According to DFT (PBEsol), cubic PtGe (platinum monogermanide) (F-43m) has a density of states within about 0.2 eV of the Fermi level of 0.440 states/eV per atom and a mean Fermi velocity of 9.171 10⁵ m/s.

At the PET-OMat-S (machine-learned potential) level, orthorhombic ZrTi3Si4 (Pmm2) shows a lowest optical phonon at the zone centre (negative if imaginary) of 60.88 cm⁻¹.

According to DFT (r2SCAN), rhombohedral CaV2B2O7 (R-3c) has a largest spin moment on one atom of 1.810 μB.

According to DFT (r2SCAN), rock-salt vanadium mononitride (Fm-3m) has a density of states within about 0.2 eV of the Fermi level of 0.788 states/eV per atom.

At the PET-MAD-S 1.6 (machine-learned potential) level, Ta2Mo2GeSi7 (P4mm) shows a formation energy of -0.38 eV/atom.

At the DFT (PBE) level, rhombohedral MgZn4O5 (R3m) (+1.5% equibiaxial strain in (0001)) shows a volume of 12.6 Å³/atom.

At the PBE+D3(BJ) level, monoclinic BiSb3S6 (Cm) shows a formation energy of -0.37 eV/atom.

At the SevenNet-0 (machine-learned potential) level, trigonal NiRhCo (P3m1) shows a volume of 12.3 Å³/atom.

At the DFT (PBEsol) level, alpha-cuprous aluminum chloride (uniaxial strain ε = +0.5% along [001]) shows a volume of 24.0 Å³/atom. When unstrained CuAlCl4 (Pna21) is measured, the volume is 25.06 Å³/atom (293 K, diffraction).

At the HSEsol level, rutile-type silicon dioxide shows a theoretical smallest direct gap of 7.439 eV. In experiments on it, the optical gap is 8.75 eV (single crystal, 290 K, optical absorption threshold).

According to DFT (PBEsol), rhombohedral GaAlO3 (R3) has a volume of 9.5 Å³/atom.

According to DFT (PBEsol), ZrPdSi4 (Amm2) has a formation energy of -0.34 eV/atom.